DFT results

TaGa3 (space group I4/mmm, #139) / GGA-PBEsol / electronic density of states near the Fermi level (within about 0.2 eV): 0.190 states/eV per atom
hcp titanium / LDA (VWN) / electronic density of states near the Fermi level (within about 0.2 eV): 1.101 states/eV per atom / average vF: 2.677 10⁵ m/s / free-carrier plasma energy averaged over all directions: 3.959 eV / in-plane Drude plasma frequency: 3.931 eV / Drude ħω_p (c-axis component): 4.016 eV / ρ0λ averaged over transport directions: 11.25 10⁻¹⁶ Ω m²; vs experimental value: plasma energy 2.52 eV (Drude fit by eye to infrared optical constants)
Ni4MgPb (space group P-6m2, #187), at 10 GPa / PW91 / electronic density of states near the Fermi level (within about 0.2 eV): 0.622 states/eV per atom
D022 tantalum trialuminide, on the lattice of TaGa3 / GGA-PBE / electronic density of states near the Fermi level (within about 0.2 eV): 0.156 states/eV per atom / average vF: 3.646 10⁵ m/s
TaZrTi2N4 (space group C2/m, #12), on the lattice of HfZrTi2N4 / DFT-LDA / electronic density of states near the Fermi level (within about 0.2 eV): 0.422 states/eV per atom
TiNi2Cu (space group Fm-3m, #225) / MS2 / electronic density of states near the Fermi level (within about 0.2 eV): 0.884 states/eV per atom / average vF: 3.430 10⁵ m/s
NiGeC (space group F-43m), on the lattice of NiSiC / GGA-PBE / electronic density of states near the Fermi level (within about 0.2 eV): 0.346 states/eV per atom / average vF: 5.343 10⁵ m/s / largest local spin magnetic moment μ_spin: 0.000 μB
TaTi3Si4 (space group Pmmm, #47), +1.6% biaxial strain in the (001) plane / GGA-PBE / electronic density of states near the Fermi level (within about 0.2 eV): 0.635 states/eV per atom / E_strained − E_unstrained: 3.214 meV/atom / average in-plane stress (tensile positive): 2.419 GPa
MoAg (space group Cmmm, #65), +1.2% biaxial strain in the (010) plane / LAK / electronic density of states near the Fermi level (within about 0.2 eV): 0.718 states/eV per atom / average vF: 5.537 10⁵ m/s
InGa3PSb3 (space group R3m) / WC (remark: doubtful) / electronic density of states near the Fermi level (within about 0.2 eV): 0.033 states/eV per atom
Cr3Ga (space group Pm-3n, #223) / GGA-PBE / electronic density of states near the Fermi level (within about 0.2 eV): 0.669 states/eV per atom
SbVCl4I4 (space group Pmmm, #47), +3% shear strain between [100] and [001] / PBE+D3(BJ) / electronic density of states near the Fermi level (within about 0.2 eV): 0.386 states/eV per atom / spin polarization near the Fermi level: 34.36 % / largest local spin magnetic moment μ_spin: 1.046 μB / E_strained − E_unstrained: 0.987 meV/atom / shear stress: 0.353 GPa
Ta2ReMoP4 (space group Pmm2, #25) / GGA-PBEsol / electronic density of states near the Fermi level (within about 0.2 eV): 0.492 states/eV per atom
NbAlB4 (space group Pmmm, #47) / GGA-PBE / electronic density of states near the Fermi level (within about 0.2 eV): 0.218 states/eV per atom
TaVC2 (space group P-6m2, #187), +2% uniaxial strain along [0001] / DFT-LDA / electronic density of states near the Fermi level (within about 0.2 eV): 0.490 states/eV per atom / E_strained − E_unstrained: 4.188 meV/atom / uniaxial normal stress (compression negative): 6.769 GPa
SnSSe (space group P6_3mc, #186) / rev-vdW-DF2 / electronic density of states near the Fermi level (within about 0.2 eV): 0.442 states/eV per atom
Mn2Ir3Au3 (space group P-4m2, #115) / PW91 / electronic density of states near the Fermi level (within about 0.2 eV): 0.847 states/eV per atom / spin polarization near the Fermi level: 42.36 % / largest local spin magnetic moment μ_spin: 3.696 μB
ZrN (zirconium nitride) (space group P6_3/mmc, #194) / AM05 / electronic density of states near the Fermi level (within about 0.2 eV): 0.262 states/eV per atom
fcc lanthanum (space group Fm-3m, #225) / WC / electronic density of states near the Fermi level (within about 0.2 eV): 1.859 states/eV per atom / average vF: 4.324 10⁵ m/s / E − E_hcp: -34.30 meV/atom
CaIn2 (space group P6_3/mmc, #194), +1.2% biaxial strain in the (0001) plane / revTPSS / electronic density of states near the Fermi level (within about 0.2 eV): 0.182 states/eV per atom
AuAg3In (space group R3m, #160), -0.75% biaxial strain in the (0001) plane / r²SCAN (remark: doubtful) / electronic density of states near the Fermi level (within about 0.2 eV): 0.319 states/eV per atom / E_strained − E_unstrained: 0.840 meV/atom
ordered Sn0.5Ge0.5Se2 (space group Cmmm, #65) / LAK / electronic density of states near the Fermi level (within about 0.2 eV): 0.200 states/eV per atom
TiSnS3Te (space group P3m1), +1% biaxial strain in the (0001) plane / DFT-LDA (remark: doubtful) / electronic density of states near the Fermi level (within about 0.2 eV): 0.185 states/eV per atom
GeSe2 (germanium diselenide), two-dimensional crystal / rev-vdW-DF2 / electronic density of states near the Fermi level (within about 0.2 eV): 0.308 states/eV per atom